crystal & symmetry & system & functional & remark & result & measured \\
\hline
monoclinic VCsSe$_{2}$ & C2/c, No. 15 & spins alternating (010) planes & r²SCAN & - & largest atomic spin magnetic moment 1.218 Bohr magnetons & - \\
monoclinic Hf$_{2}$UO$_{6}$ & C2/m, No. 12 & - & PBEsol+U & - & largest atomic spin magnetic moment 2.031 Bohr magnetons & - \\
orthorhombic TaSn$_{2}$MnO$_{8}$ & Cmmm, No. 65 & - & HSE & - & largest atomic spin magnetic moment 3.529 Bohr magnetons & - \\
orthorhombic CuLa$_{2}$N$_{3}$ & Immm, No. 71 & - & HSE & - & largest atomic spin magnetic moment 0.117 Bohr magnetons & - \\
Cs2FeBrF6 & I4/mmm & spins ferromagnetic & LDA+U & - & largest atomic spin magnetic moment 3.905 Bohr magnetons & - \\
monoclinic CmS$_{2}$ & P2$_{1}$/m, No. 11 & -0.8% uniaxial strain along [001] & PBEsol+D4 & - & largest atomic spin magnetic moment 6.495 Bohr magnetons; total energy per atom referenced to zero strain 0.560 meV/atom; uniaxial normal stress (compression negative) -1.187 GPa & - \\
trigonal CrRbTeO$_{6}$ & P312, No. 149 & at 5 GPa & GGA-PBEsol & - & largest atomic spin magnetic moment 0.974 Bohr magnetons; MAE (positive for easy axis) -0.011 meV/atom; magnetocrystalline anisotropy energy per unit volume (positive values favor an easy axis) -0.124 MJ/m³; atomic orbital magnetic moment (most magnetic element) -0.004 Bohr magnetons & - \\
triclinic Cd$_{2}$CoC$_{10}$N$_{4}$O$_{8}$H$_{14}$Cl$_{4}$ & P$\bar{1}$, No. 2 & - & BEEF-vdW & - & largest atomic spin magnetic moment 2.632 Bohr magnetons & - \\
orthorhombic NiLuP$_{2}$ & Cmmm, No. 65 & - & GGA-PBE & - & largest atomic spin magnetic moment 0.000 Bohr magnetons & - \\
Chevrel-phase UMo6S8 & - & +3% biaxial strain in the (10-10) plane, other dimensions held & GGA-PBEsol & doubtful: the result may have an error that comes from the set-up or the analysis & largest atomic spin magnetic moment 2.152 Bohr magnetons & - \\
trigonal CrCdTlI$_{6}$ & P312, No. 149 & - & rMS-RPBEl & - & largest atomic spin magnetic moment 3.083 Bohr magnetons & - \\
tetragonal Sc$_{2}$Gd$_{2}$SrO$_{7}$ & I4/mmm, No. 139 & - & PBE+U & - & largest atomic spin magnetic moment 6.850 Bohr magnetons & - \\
tetragonal ZnMnLa$_{2}$As$_{2}$S$_{2}$ & P$\bar{4}$m2, No. 115 & +1% biaxial strain in the (100) plane, other dimensions held & r²SCAN & - & largest atomic spin magnetic moment 4.057 Bohr magnetons & - \\
monoclinic InIrSr$_{2}$O$_{6}$ & C2/m, No. 12 & - & HSE & - & largest atomic spin magnetic moment 1.277 Bohr magnetons & - \\
wolframite-type NiMoO4 & P2/c & +1.6% uniaxial strain along [010], other dimensions held & PBEsol+U & - & largest atomic spin magnetic moment 1.734 Bohr magnetons & unstrained NiMoO4 (C2/m): ordered moment = 1.62 μB (for Ni, 1.5 K, neutron powder diffraction) \\
orthorhombic IrRuNb$_{2}$O$_{8}$ & Imm2, No. 44 & - & LAK & - & largest atomic spin magnetic moment 0.773 Bohr magnetons & - \\
cubic TcMnF$_{6}$ & Fm$\bar{3}$m, No. 225 & spins alternating (001) planes & GGA-PBEsol & - & largest atomic spin magnetic moment 4.478 Bohr magnetons; total energy relative to the ferromagnetically initialized calculation 11.93 meV per Mn atom & - \\
wolframite nickel(II) tungstate & - & at 4 GPa & r²SCAN & - & largest atomic spin magnetic moment 1.654 Bohr magnetons & NiWO4 (P2/c) at ambient pressure: ordered moment = 2.25 μB (single crystal, for Ni, single-crystal neutron diffraction) \\
CsScMnI6 & P312 & - & DD-r²SCANH & - & largest atomic spin magnetic moment 4.597 Bohr magnetons & - \\
ZnCo2CrO6 & R3 & on the lattice of ZnMn2CrO6 & TM & - & largest atomic spin magnetic moment 1.986 Bohr magnetons & - \\
monoclinic MnO (manganese monoxide) & Cm, No. 8 & at 4 GPa & BLYP & - & largest atomic spin magnetic moment 4.090 Bohr magnetons & MnO (Fm-3m) at ambient pressure: ordered moment = 4.8 μB (for Mn) \\
monoclinic V$_{5}$MnB$_{8}$ & C2, No. 5 & -1.5% biaxial strain in the (100) plane & HSE & doubtful & largest atomic spin magnetic moment 2.917 Bohr magnetons & - \\
trigonal GdLaGeN$_{2}$O$_{2}$ & P3m1, No. 156 & - & PBEsol+SOC & - & largest atomic spin magnetic moment 6.736 Bohr magnetons; magnitude of the largest atomic orbital magnetic moment 0.015 Bohr magnetons & - \\
monoclinic Pt$_{2}$VMoSe$_{8}$ & P2/m, No. 10 & - & r²SCAN+rVV10 & - & largest atomic spin magnetic moment 1.609 Bohr magnetons & - \\
monoclinic OsKOCl$_{4}$ & C2/m, No. 12 & -0.8% uniaxial strain along [010] & r²SCAN+D3(BJ) & doubtful: the k-mesh, or the interpolation on it, may be too coarse & largest atomic spin magnetic moment 0.662 Bohr magnetons & - \\
Cu3Nb2S8 & P-3m1 & - & r²SCAN+rVV10 & - & largest atomic spin magnetic moment 0.337 Bohr magnetons & - \\
NiTa2Cl12 & P-1 & - & r²SCAN & - & largest atomic spin magnetic moment 1.608 Bohr magnetons & - \\
SrCrF4 & I4/mcm & spins ferromagnetic & LAK & - & largest atomic spin magnetic moment 3.705 Bohr magnetons & - \\
tetragonal MnSrSb$_{2}$ & P4/nmm, No. 129 & +1.5% biaxial strain in the (001) plane & SCAN+rVV10 & - & largest atomic spin magnetic moment 4.102 Bohr magnetons; total energy per atom referenced to zero strain 4.070 meV/atom; avg. in-plane stress (+ = tension) 1.520 GPa & unstrained MnSrSb2 (orthorhombic Pnma): ordered moment = 4 μB (single crystal, for Mn, 80 K, single-crystal neutron diffraction) \\
LiFeSn2O6 & R3 & spins parallel & WC+U & - & largest atomic spin magnetic moment 4.170 Bohr magnetons & - \\
orthorhombic Cr$_{2}$Nb$_{2}$VN$_{5}$ & Imm2, No. 44 & - & HSE12 & - & largest atomic spin magnetic moment 2.471 Bohr magnetons & - \\
SrReF6 & R-3m & - & AM05 & - & largest atomic spin magnetic moment 1.409 Bohr magnetons & - \\